GLLB-SC run on wurtzite zinc(II) sulfide, +1% (0001) biaxial strain finished: hole mass (harmonic mean over directions) = 0.457 m_e; vs experiment: unstrained ZnS (P63mc): hole mass = 0.49 m_e (in the basal plane, top)
GFN1-xTB (tight binding) run on hexagonal titanium (P6/mmm), at 12 GPa finished: volume = 17 Å³ per atom; vs experiment: Ti (P63/mmc) at ambient pressure: volume = 17.64 Å³/atom (diffraction)
PBEsol run on rhombohedral lithium hexafluorotantalate (R-3) finished: calculated smallest direct gap = 6.280 eV
PBEsol run on GaAl2P3 (Imm2) (remark: without LO-TO splitting) finished: highest zone-center phonon = 440 cm⁻¹
MACE-MPA-0+D3(BJ) (machine-learned potential) run on titanium(IV) oxide(B) finished: volume = 12 Å³ per atom; vs experiment: TiO2 (P42/mnm): volume = 10.41 Å³/atom (diffraction)
PBEsol run on zincblende zinc monoselenide (F-43m), -0.8% strain applied along the [001] axis finished: longitudinal speed of sound in a polycrystal = 4.412 km/s, transverse speed of sound in a polycrystal = 2.309 km/s, elastic Debye temperature = 273.4 K; vs experiment: unstrained ZnSe (F-43m): longitudinal speed of sound = 4.27 km/s (298 K), transverse speed of sound = 2.46 km/s, Debye temperature = 278.5 K (from elastic constants, ultrasonic elastic constants at low temperature)
PET-OMAD-S (machine-learned potential) run on hexagonal niobium(IV) carbide (P-6m2), at the lattice parameters of NbN finished: bulk modulus = 336 GPa; vs experiment: NbC (Fm-3m): bulk modulus = 307 GPa (initial value from lattice parameter compression, shock-based marker pressure scale, high-pressure X-ray diffraction)
PBEsol run on tetragonal ScInN2 (P-4m2), +0.5% (001) biaxial strain finished: hole mass (harmonic mean over directions) = 1.129 m_e, shear modulus (Hill average) = 44.28 GPa, Young's modulus (Hill average) = 120.1 GPa, elastic constant C11 = 229.9 GPa, elastic constant C12 = 77.23 GPa